GaSb | PBEsol | incompressibility: 51 GPa; vs measured: bulk modulus 55 GPa (crystalline)
Be2KBO3Cl2 (space group R32, no. 155) | PBE | density: 2.048 g/cm³ | mean distance to the closest neighbouring atom: 1.792 Å | cell parameter a: 4.485 Å | c-axis length: 26.09 Å | mean first-shell distance at the Cl site: 2.104 Å
ReCl6 (space group R-3, no. 148), -2% strain applied along the [0001] axis | LDA (remark: doubtful) | strain-induced change in total energy: 1.553 meV per atom | uniaxial tensile stress (negative in compression): -1.225 GPa
NaSi2N3 (space group Cmc21) | PBEsol | cell parameter a: 9.487 Å | cell length b: 5.498 Å | c-axis length: 4.878 Å | density: 3.163 g/cm³ | mean distance to the closest neighbouring atom: 1.830 Å | smallest first-neighbour distance of sodium: 2.401 Å; vs measured: a = 9.468, b = 5.502, c = 4.878 Å (293 K, diffraction, on the paper's own axes)
Al2B2N3P (space group Pmm2, no. 25) | PBE+D3 | directionally averaged hole effective mass (harmonic mean): 1.339 m₀
MoTe2, atomically thin sheet | LDA | E_vac − E_CBM: 3.94 eV
ZrHf3O8 (space group P-4m2, no. 115) | LDA | calculated direct band gap: 4.328 eV
ScB2As3 (space group P-6m2) | PBE+D3(BJ) | density: 4.947 g/cm³ | mean distance to the closest neighbouring atom: 2.228 Å | cell parameter a: 3.438 Å | c-axis length: 19.11 Å | mean first-shell distance at the Sc site: 2.726 Å
ZrGeTiSiSe8 (space group I-4m2), at 10 GPa | PBEsol | volume: 22.3 Å³/atom
GaBNP (space group P3m1) | PBE (remark: without LO-TO splitting) | ω_max(Γ): 859 cm^-1
WSSe, sheet, +2% biaxial strain in its plane | RPBE | lowest optical phonon frequency at Γ (imaginary shown as negative): 184.3 cm^-1
AlCuTi2 (space group Cmmm, no. 65), under an applied pressure of 4 GPa | r²SCAN | calculated band-gap energy: 0.00 eV